DFT results

With r2SCAN meta-GGA, we obtain for B27 SiTi (+1% (001) biaxial strain, out-of-plane dimension fixed) an electrical resistivity at 300 K of 22 uOhm cm. Experimentally, unstrained SiTi (Pnma) has a resistivity of 60 μΩ cm (300 K).